Cd3ZnHgSe4Te (space group Cm, #8) was studied in vdW-DF3-opt1 (remark: doubtful: it includes the strain energy of another functional's geometry), where its mixing enthalpy with respect to Cm Cd3Hg2Se4Te and Cm Cd3Zn2Se4Te equals 4.322 meV atom⁻¹. Within MACE-MPA-0 (machine-learned potential), SnGe9 (space group R3m, #160) is found to have a lowest Γ-point phonon frequency excluding acoustic modes (imaginary reported as negative) of 41.32 1/cm. TaAl2W3 (space group P4/mmm, #123) was studied in PET-OMat-S (machine-learned potential), where its compression modulus equals 203 GPa. InVO4 (space group I4_1/amd, #141) was studied in B3LYP+SOC, where its V/N equals 12.5 Å3/atom. In the lab, InVO4 (Cmcm) shows a volume of 13.53 Å³/atom (diffraction). Within HSE, InCu (space group P63/mmc) (at 10 GPa) is found to have a density of electronic states g(E) within roughly 0.2 eV on either side of the Fermi level of 0.356 states/eV per atom and an average Fermi velocity of 12.56 10⁵ m/s. Zn2GaAl3O8 (space group R-3m, #166) (+2.4% biaxial strain in the (0001) plane) was studied in PET-MAD-S 1.6 (machine-learned potential), where its V/N equals 10.0 Å3/atom. Within HSE, BeCdSn2P4 (space group I-4, #82) is found to have a calculated E_gap of 1.62 eV. CuIn4 (space group Pm-3m, #221) was studied in SOGGA, where its lowest Γ-point phonon frequency excluding acoustic modes (imaginary reported as negative) equals -29.48 1/cm. Within optB88-vdW, Sc2SnSe (space group R-3m) (remark: doubtful: it relaxed to a cell whose proportions differ from the given one's by over 8%) is found to have a calculated E_gap of 0.00 eV. Y3Co2Zn (space group P4/mmm, #123) was studied in GGA-PBEsol, where its total magnetic moment per atom equals 0.10 Bohr magnetons per atom. Within optB88-vdW, RbTaSe2 (space group P-6m2, #187) is found to have a V/N of 24.2 Å3/atom. Sc2NiP (space group Amm2, #38) was studied in r2SCAN+rVV10, where its E_form equals -1.12 eV per atom. Within AM05, Cd2Zn2S3Se (space group Pm, #6) is found to have a V/N of 22.9 Å3/atom. Within PBEsol+SOC, FePt (space group Fddd, #70) is found to have a total magnetic moment per atom of 1.62 Bohr magnetons per atom. As measured, FePt (L1_0, P4/mmm) has a saturation moment per atom of 1.7 μB (approximate value, magnetometry). Within GGA-PBEsol, TlMgAlCl6 (space group P312, #149) is found to have a compression modulus of 23 GPa. Mn4S3Se (space group Cm) was studied in DFT-LDA (remark: not the ground state), where its density of electronic states g(E) within roughly 0.2 eV on either side of the Fermi level equals 0.651 states/eV per atom, its spin polarization near E_F equals -40.75 % and its highest spin moment of any atom equals 4.221 μB.